First-principles data

We ran vdW-DF-C09 on an In dopant on a Mg site in monoclinic ordered Mg0.5Zn0.5Cl2 (C2/m, monoclinic) (+1.6% biaxial strain in the (100) plane ({0001} of the parent hexagonal lattice), 1 in 6 substituted) and found that its computed maximum gap around the Fermi energy is 2.622 eV and its computed energy gap between occupied and unoccupied states is 0.231 eV.
We ran PBE+D3(BJ) on a two-dimensional crystal of 4H-niobium diselenide (1 ML) and found that its work function Φ is 5.49 eV. As measured, NbSe2 (P63/mmc) has a work function of 5.9 eV.
When a (010)-oriented orthorhombic TiTaNbC3 surface (Imm2, orthorhombic) (6.6 Å thick film) is calculated with PBEsol, the mean nearest-neighbour (NN) spacing is 2.131 Å, the z_max − z_min of the slab's atomic positions is 4.495 Å and the minimum interatomic distance is 2.062 Å.
We ran HSE06 on a neutral W-on-Se antisite defect in hexagonal WSSe (P-6m2, hexagonal) (24-atom simulation cell) (remark: doubtful) and found that its net μ_spin per cell is 0.500 μ_B and its largest single-site spin moment (m_max) is 0.518 μ_B.
We ran r²SCAN+SOC on a Cd dopant on an Al site (next to 12 Al) in tetragonal CuAl3 (P4/mmm, tetragonal) (1 in every 24 substituted) (remark: doubtful: it includes the strain energy of another functional's geometry) and found that its substitution energy is 0.81 eV.
When a H dopant on a N site in rock-salt hafnium nitride (Fm-3m, cubic) (1 in every 16 substituted) is calculated with optB88-vdW (remark: doubtful: it includes the strain energy of another functional's geometry), the substitution energy is 3.50 eV.
When a (10-10)-oriented hexagonal AlInO3 surface (P6_3/mmc, hexagonal) (5.7 Å thick film) is calculated with r²SCAN, the computed bandgap energy is 2.09 eV.
When a (110) thin film of cesium iodide (approximately 10 Å thick, with K on the outermost Cs sites) is calculated with PBE, the electron affinity χ is 2.34 eV.